Simulation summary

Calculations on NaInF4 (space group Cmc21) with PBE yield a volume of 17 Å³ per atom.
Calculations on Hf<sub>2</sub>PTe (space group P6<sub>3</sub>/mmc) with r²SCAN yield a volume of 21 Å³ per atom.
With r²SCAN, we obtain for CsLiO (space group P21/c) a volume of 20 Å³ per atom.
With r²SCAN, we obtain for ZnGa<sub>2</sub>TiN<sub>4</sub> (space group P-42m) a volume of 12 Å³ per atom.
With HSE06, we obtain for TlCuSe (space group P4/nmm) a volume of 24 Å³ per atom.
Calculations on Cs<sub>2</sub>SiAs<sub>2</sub> (space group Ibam) with r²SCAN+rVV10 yield a volume of 35 Å³ per atom. When it is measured, the volume is 35.06 Å³/atom (diffraction).
With LDA, we obtain for KTaMoO<sub>6</sub> (space group R3m) a volume of 13 Å³ per atom.
Calculations on InAlTe<sub>3</sub> (space group Cc) with r²SCAN yield a volume of 35 Å³ per atom.
With r²SCAN, we obtain for tetragonal Pd₂Si₂Tm (space group I4/mmm, No. 139) a volume of 17 Å³ per atom.
Calculations on CeHgN2 (space group R-3m) with r²SCAN yield a volume of 18 Å³ per atom.
Calculations on WReRuAl (space group F-43m) with r²SCAN yield a volume of 14 Å³ per atom.
With r²SCAN, we obtain for RbTa<sub>2</sub>S<sub>4</sub> (space group Pmm2) a volume of 23 Å³ per atom.
With r²SCAN+rVV10, we obtain for Tc<sub>4</sub>O<sub>11</sub>F<sub>6</sub> (space group P-1) a volume of 13 Å³ per atom.
Calculations on CsHgScSe<sub>3</sub> (space group Pnma) with r²SCAN+rVV10 yield a volume of 30 Å³ per atom.
Calculations on Nb5Pd4As4 (space group I4/m) with r²SCAN yield a volume of 16 Å³ per atom. In experiments on it, the volume is 15.89 Å³/atom (diffraction).
Calculations on RbNaP2O6 (space group P1) with r²SCAN+rVV10 yield a volume of 15 Å³ per atom.